Computed values

HSE06@PBE run on Sn6SiO8 (P6_3mc), +1% uniaxial strain along [0001] finished: calculated energy gap = 2.57 eV
DFT (PBEsol) run on CsCl-type BeNi finished: average volume per atom = 8.6 Å³/atom
LAK run on titanium orthosilicate (TiSiO4) (P2), +1.5% biaxial strain in the (100) plane finished: calculated min. direct gap = 4.571 eV
DFT (PBE) run on Y2LuScO6 (P3m1), -0.75% biaxial strain in the (0001) plane finished: length of lattice vector a = 3.557 Å, lattice parameter c = 11.67 Å, D_calc = 6.409 g/cm^3, mean nearest-neighbour (NN) spacing = 2.212 Å, shortest Y–neighbor distance in the first coordination shell = 2.145 Å, maximum first-shell bond length around yttrium = 2.583 Å
DFT (PBEsol) run on CaH12O6Br2 (P321), -1% uniaxial strain along [0001] finished: average volume per atom = 10.3 Å³/atom; vs lab value: unstrained CaH12O6Br2 (P321): volume 11.04 Å³/atom (diffraction)
DFT (PBEsol) run on hafnium oxysulfide (HfOS) (P2_13), -0.75% biaxial strain in the (001) plane finished: D_calc = 8.499 g/cm^3, mean nearest-neighbour (NN) spacing = 2.219 Å, shortest Hf–neighbor distance in the first coordination shell = 2.048 Å, maximum first-shell bond length around hafnium = 2.054 Å, strain perpendicular to the (001) plane = 0.753 %
MACE-MPA-0 (machine-learned potential) run on molybdenum monocarbide (MoC) (P6_3/mmc) finished: average volume per atom = 10.3 Å³/atom
DFT (PBEsol) run on Ta2W3Ge5Si5 (Cm), -3.6% uniaxial strain along [010], other dimensions held finished: density of states within about 0.4 eV of the Fermi energy = 0.255 states/eV per atom, elastic strain energy = 28.25 meV per atom, applied uniaxial stress (σ > 0 for tension) = -18.07 GPa
SCAN run on cadmium thiogallate (CdGa2S4) finished: average volume per atom = 22.7 Å³/atom; vs lab value: volume 22.37 Å³/atom (diffraction)
DFT (PBEsol) run on YScAl2N4 (P2/m) finished: conduction-band effective mass = 0.33 m0
HSE06@PBE run on Ga3P2N (Cmc2_1) finished: calculated energy gap = 2.41 eV
DFT (PBEsol) run on L12 TiPt3 (remark: doubtful) finished: density of states within about 0.2 eV of the Fermi energy = 0.460 states/eV per atom, mean Fermi speed = 2.433 10⁵ m/s